We ran HSE06 hybrid DFT on Al3PtNi2 (space group P3m1, no. 156) (+1% biaxial strain in the (10-10) plane) and found that its computed band gap is 0.00 eV.

We ran vdW-DF-C09 on AuRbF6 (space group R-3, no. 148) (+1% biaxial strain in the (0001) plane, other dimensions held) and found that its computed band gap is 1.93 eV.

When rock-salt cadmium(II) oxide (+1.6% biaxial strain in the (001) plane, other dimensions held) is calculated with HSE06 hybrid DFT (remark: doubtful), the computed band gap is 0.75 eV. Experimentally, unstrained CdO (Fm-3m) has a band gap of 0.8 eV.

When RhTa (space group P4/nmm, no. 129) is calculated with HSEsol, the computed band gap is 0.00 eV. Experiment gives RhTa (phase not stated) a band gap of 0 eV (a metal, no gap).